MgV2O6 in C2/m, #12, neutral vanadium vacancy defect, pure-element reservoirs, 27-atom supercell
functional: DFT (LDA)
remark: doubtful: it includes the strain energy of another functional's geometry
formation energy: 11.5 eV

YMo4N5 in P4/mmm, #123
functional: DFT-PBEsol
lattice constant a: 7.308 Å
lattice constant c: 3.268 Å

CoNiSi4 in P4/mmm, #123, neutral antisite Ni on the Si sublattice, pure-element reservoirs, 24-atom supercell
functional: DFT-PBEsol
formation energy: 1.2 eV

ordered YTa0.5Nb0.5O4 in C2, #5, neutral Nb vacancy defect, 48 atoms/cell
functional: DFT-PBE
net spin moment of the cell: 5 μB
largest spin moment on one atom: 1.194 μB

Al3Co, (111) slab, ~11 Å thick, outermost Al replaced by Sb
functional: DFT-PBE
work function: 3.6 eV

ordered InP0.25As0.5Sb0.25 in Pmm2, #25, neutral In vacancy defect (next to 2 As and 2 P), 32 atoms/cell
functional: PBE+D3(BJ)
remark: doubtful: the moment doesn't fit the electron count, so bands are partly filled on this k-mesh
net spin moment of the cell: 0.733 μB
largest spin moment on one atom: 0.027 μB

InGaAlN3 in Cm, #8
functional: DFT-PBEsol
volume: 12 Å³ per atom

PtNiGeSi in P4mm, #99
functional: PET-OMat-S (machine-learned potential)
formation energy: -0.4 eV per atom

MgZnF4 in P-421m, (100) surface, 4.7 Å film
functional: DFT (LDA)
remark: doubtful: it includes the strain energy of another functional's geometry
surface energy: 0.9 J/m²

NaScSi2O6 pyroxene(001), t_film = 10.3 Å
functional: DFT-PBEsol
mean distance to the nearest neighbour: 1.703 Å
distance between the film's outermost nuclei: 9.913 Å
shortest distance between two atoms: 1.560 Å

wurtzite AlP(11-20) in P6_3mc, #186, t_film = 9.7 Å
functional: DFT-r2SCAN
surface energy: 1.0 J/m²

Si3C(11-20) in P3m1, #156, t_film = 5.1 Å
functional: DFT-PBEsol
surface energy: 1.1 J/m²

HfZr2TiSO7 in C2, #5
functional: DFT-PBEsol
density: 5.245 g/cm³
mean distance to the nearest neighbour: 2.033 Å
lattice constant a: 5.832 Å
lattice constant b: 10.34 Å
lattice constant c: 5.840 Å
β of the conventional cell: 96.38 °

TaNbCN in Pmm2, #25, neutral Ta vacancy defect (next to 4 C and 2 N), 32 atoms/cell
functional: DFT-PBE
density of states within about 0.4 eV of the Fermi level: 0.475 states/eV per atom

Fe4B3(001) in C2/c, #15, t_film = 3.7 Å
functional: DFT-r2SCAN
net magnetic moment: 1.3 μB per atom

PtPd3Ni2Si3 in Amm2, #38
functional: DFT-PBEsol
lowest optical phonon at the zone centre (negative if imaginary): 83.23 cm⁻¹

HfTaTe4 in P2/m, #10
functional: rev-vdW-DF2
mean spacing of the layers: 6.743 Å

NiAs-type VP(10-10), t_film = 8.0 Å
functional: DFT-PBE
work function: 4.8 eV

rhombohedral LaGaO3(11-20) in R-3c, #167, t_film = 5.6 Å
functional: RPBE
calculated smallest direct gap: 3.071 eV
measured: bulk LaGaO3 (orthorhombic perovskite, Pnma): band gap = 4.4 eV

MgGeN2 in P3m1, #156
functional: DFT-PBEsol
remark: doubtful
mean distance from Ge to its nearest neighbour: 1.758 Å

HfTa2Si6, (001) film, about 13 Å thick ({0001} on the underlying hexagonal axes), with Pt for the outermost Si
functional: DFT-PBEsol
density of states within about 0.2 eV of the Fermi level: 0.571 states/eV per atom

ThOS(100) in P4/nmm, #129, t_film = 5.9 Å
functional: DFT-HSE06
calculated band gap: 3.5 eV
measured: bulk ThOS (P4/nmm): band gap = 2.22 eV (single crystal, single-crystal optical absorption)

InGa5As6 in Pm, #6, Sn incorporated on the As sublattice (site 3 of 6), 8.33% Sn doping
functional: HSEsol
calculated gap between filled and empty levels: 0.000 eV

InP, (110) slab, ~8 Å thick, outermost P replaced by As
functional: DFT-r2SCAN
ionization potential: 5.2 eV